Computed values

Crystal	Symmetry	System	Method	Result	lab value
WCo3CuAl3	P4mm, No. 99	-	DFT-r2SCAN	ρ_calc 8.220 g/cm^3; average nearest-neighbor distance 2.499 Å; cell parameter a 2.962 Å; cell parameter along the c axis 11.63 Å; average distance from the W site to its 14 nearest neighbors 2.875 Å	-
Ga7AlS8	P3m1, No. 156	-	vdW-DF2	calculated energy band gap 0.85 eV	-
V2TiZr2N5	R3m, No. 160	uniaxial [0001] strain of +1.5%, laterally clamped	PET-OMat-S (machine-learned potential)	E(ε) − E(0) 2.763 meV/atom; tension-positive uniaxial stress 5.641 GPa	-
IrRhPb4	P4/mmm, No. 123	-	DFT-r2SCAN	density of states within about 0.2 eV of the Fermi energy 0.428 states/eV per atom	-
ε-niobium nitride	-	under 6 GPa pressure	PBEsol+SOC	density of states within about 0.2 eV of the Fermi energy 0.548 states/eV per atom	-
CoNiInSb	Pmma, No. 51	-	rMS-RPBEl	magnetization M 0.23 Bohr magnetons per atom	-
tetragonal zirconium oxysulfide	P4/nmm, No. 129	-	HSEsol	calculated lowest direct bandgap 1.460 eV	-
SiGe4	R-3m, No. 166	(11-20) in-plane biaxial strain of -1%	DFT-HSE06	calculated energy band gap 0.85 eV	unstrained Ge0.8Si0.2 (alloy, Fd-3m): band gap = 0.86 eV (single crystal)
rocksalt indium nitride	-	at the lattice parameters of HfN	CHGNet 0.3.0 (machine-learned potential)	longitudinal wave velocity of the polycrystalline aggregate 6.716 km/s; aggregate shear-wave velocity VS 2.583 km/s; elastic Debye temperature θD 384.9 K	unstrained InN (P63mc): Debye temperature = 660 K (calorimetric, fit over narrow temperature range, heat capacity Debye fit)
Ag2Cr3NbS8	R-3m, No. 166	120° spin configuration	DFT-PBEsol	maximum site-projected spin moment 2.642 μ_B; E − E(FM start) 23.57 meV per Cr atom; density of states within about 0.4 eV of the Fermi energy 0.345 states/eV per atom	-
Cu4AuIn	C2/m, No. 12	-	MACE-MPA-0 (machine-learned potential)	Hill shear modulus 32.87 GPa; Young's modulus E in the Hill approximation 89.98 GPa; Poisson's ratio (Voigt–Reuss–Hill average) 0.369; longitudinal wave velocity of the polycrystalline aggregate 3.842 km/s; aggregate shear-wave velocity VS 1.752 km/s; elastic Debye temperature θD 240.4 K	-
arsenic triselenide (As2Se3)	C2/m, No. 12	under uniaxial strain of -2% in the [010] direction	rev-vdW-DF2	E(ε) − E(0) 2.677 meV/atom; tension-positive uniaxial stress -1.792 GPa	-
Mg2Pd6B	Fm-3m, No. 225	-	DFT-PBEsol	density of states within about 0.2 eV of the Fermi energy 0.389 states/eV per atom	-
Li3TaO4	Pmn21	at 5 GPa	DFT-r2SCAN	cell volume per atom 10.0 A^3/atom	Li3TaO4 (C2/c) at ambient pressure: volume = 9.43 Å³/atom (293 K, diffraction)
CoNiAgAl3	I4/mmm, No. 139	I4/mmm chemical order, 80% hetero-pairs	DFT-PBEsol	ΔHf -0.45 eV/atom	-
In4PbGe3Te4	Pm, No. 6	(001) in-plane biaxial strain of +1.5%	rVV10	cell volume per atom 35.2 A^3/atom	-